According to PBEsol, Nb3AsP2 (#5) ((001) biaxial strain, ε_∥ = +1.6%, ε_⊥ = 0) has a strain energy E_s of 11.26 meV/atom and an average in-plane stress (tensile positive) of 7.084 GPa.
According to MACE-MPA-0 (machine-learned potential), tetragonal YC2 has an average volume per atom of 14 A^3/atom. When YC2 (I4/mmm) is measured, the volume is 13.95 Å³/atom (diffraction).
According to PBEsol, Ge2C (#164) has a density ρ of 5.719 g cm⁻³, an avg. NN distance r_NN of 1.994 Å, a unit cell dimension a of 3.395 Å, a lattice parameter c of 9.151 Å and a C-site bond length averaged over the 4 nearest neighbours of 1.948 Å.
At the PBE level, Mn2LuCsO6 (#187) (under 6 GPa pressure) shows a unit cell dimension a of 5.456 Å, a lattice parameter c of 4.775 Å, a density ρ of 6.931 g cm⁻³, an avg. NN distance r_NN of 2.066 Å, a shortest center-to-vertex distance in the O coordination polyhedron of 1.893 Å and a first-shell O bond distance (max.) of 1.913 Å.
According to PBEsol, SnZnMgO4 (#74) (under biaxial strain of +3% in the (001) plane) has a strain energy E_s of 10.38 meV/atom and an average in-plane stress (tensile positive) of 4.687 GPa.
At the HSE06@PBE level, LuCs3I3Br3 (#160) (under 1 GPa pressure) shows a calculated lowest direct band-gap energy E_dir of 4.771 eV.
At the PBEsol level, tetragonal HfO2 (under 8 GPa pressure) (remark: doubtful) shows a static dielectric constant ε_0 of 35. As measured, HfO2 (phase not stated) at ambient pressure has a static permittivity of 25 (298 K).
According to MACE-MPA-0 (machine-learned potential), NiPtCo2Fe2 (#38) ((001) biaxial strain, ε_∥ = +2%, ε_⊥ = 0) has a strain energy E_s of 11.26 meV/atom and an average in-plane stress (tensile positive) of 7.041 GPa.
At the LDA level, AuMgP (#189) shows a lowest Γ-point phonon frequency excluding acoustic modes (imaginary reported as negative) of -57.71 cm-1.
According to SevenNet-0 (machine-learned potential), Ga2InPSb2 (#44) (uniaxial strain ε = +2.4% along [100]) has a strain energy E_s of 2.298 meV/atom and a uniaxial tensile stress (negative in compression) of 1.046 GPa.
At the MEAM (force field) level, Zr (Fm-3m) shows an incompressibility of 96 GPa. Experimentally, Zr (hcp, P63/mmc) has a bulk modulus of 89.8 GPa (polycrystal, 298 K).
According to LDA, a sheet of Sb2S3 (+2% uniaxial strain in its plane, at right angles to a shortest lattice vector) has an electron affinity χ of 4.5 eV.
According to r2SCAN+rVV10, YLaTe6 (#38) (under biaxial strain of +2.4% in the (001) plane) (remark: doubtful) has an electronic density of states near the Fermi level (within about 0.2 eV) of 0.274 states/eV per atom.
At the PBE+D3 level, Mg3Cd3SSe5 (#156) shows an average volume per atom of 27 A^3/atom.
According to PBE, InAlB2N4 (Pm) (remark: doubtful) has an ε_∞ (isotropic average) of 6.173 and a direction-averaged n(0) of 2.485.
According to CHGNet 0.3.0 (machine-learned potential), rocksalt SnS has a Hill shear modulus of 5.46 GPa, a VRH Young's modulus of 15.68 GPa, an elastic stiffness constant C11 of 66.09 GPa, an elastic stiffness constant C12 of 27.40 GPa, an elastic stiffness constant C44 of 1.46 GPa and a Hill-averaged Poisson ratio of 0.435. When SnS (Pnma) is measured, the shear modulus is 23.11 GPa (polycrystal, 97% dense, ultrasonic speeds), the Young's modulus is 39.6 GPa (ultrasonic pulse echo) and the Poisson's ratio is 0.251 (polycrystal, 97% dense, ultrasonic longitudinal and transverse speeds).
At the PBEsol+D3(BJ) level, a sheet of GaS shows a calculated lowest direct band-gap energy E_dir of 3.044 eV.
According to PBE, Ga5AlP6 (Cm) (-3% uniaxial strain along [010]) has a first-shell P bond distance (max.) of 2.383 Å and an average Poisson strain of 0.655 %.
At the PBE0@PBE level, ZnMg3O4 (#12) (under biaxial strain of +1.5% in the (001) plane) shows a calculated lowest direct band-gap energy E_dir of 5.678 eV.
According to PBE, wolframite WNiO4 (under biaxial strain of +1.5% in the (001) plane) has a magnetic moment of 0.3 μB per atom.
At the PBEsol level, TiTaO4 (Cmmm) (at 10 GPa) shows an average volume per atom of 11 A^3/atom.
At the GFN1-xTB (tight binding) level, hexagonal BN (uniaxial strain ε = -1.5% along [1-100]) shows an average volume per atom of 9 A^3/atom. As measured, unstrained BN (P63/mmc) has a volume of 9.04 Å³/atom (diffraction).
At the PET-OMAD-S (machine-learned potential) level, AlGa3In2P6 (#8) shows a θ_D from elastic constants of 359.2 K.
At the PBE level, K2LiOs2O6 (R-3) (-0.8% uniaxial strain along [0001]) shows an average volume per atom of 14 A^3/atom.
At the PBE level, TiZrO4 (#31) (under biaxial strain of -2% in the (001) plane) shows a hole eff. mass (directional harmonic avg.) of 3.148 m_0, a strain energy E_s of 1.929 meV/atom and an average in-plane stress (tensile positive) of -0.604 GPa.
At the B3LYP level, Al3Ga2InSb6 (#8) shows a calculated energy gap of 1.4 eV.
According to PBEsol, MnPdTe2 (P-3m1) (-1.5% uniaxial strain along [0001]) has an average Poisson strain of 0.620 %.
According to WC, Ba2STe (R-3m) (-1.5% biaxial strain in the (0001) plane) has a calculated energy gap of 1.4 eV.
According to PW91, Sn2ZnNi (#164) (under biaxial strain of -1.5% in the (11-20) plane) has an electronic density of states near the Fermi level (within about 0.2 eV) of 0.376 states/eV per atom and a mean Fermi speed of 9.059 10⁵ m/s.
According to PBEsol, TiSi3O8 (Fmm2) has an average volume per atom of 19 A^3/atom.
At the PBE0@PBE level, Ag2S (Pn-3m) shows a calculated lowest direct band-gap energy E_dir of 3.312 eV. Experimentally, Ag2S (α, P21/c) has a band gap of 0.9 eV (bulk, approximate value).
At the PET-OMat-S (machine-learned potential) level, Cu2Cr2C (#123) (remark: not the ground state) shows an average volume per atom of 12 A^3/atom.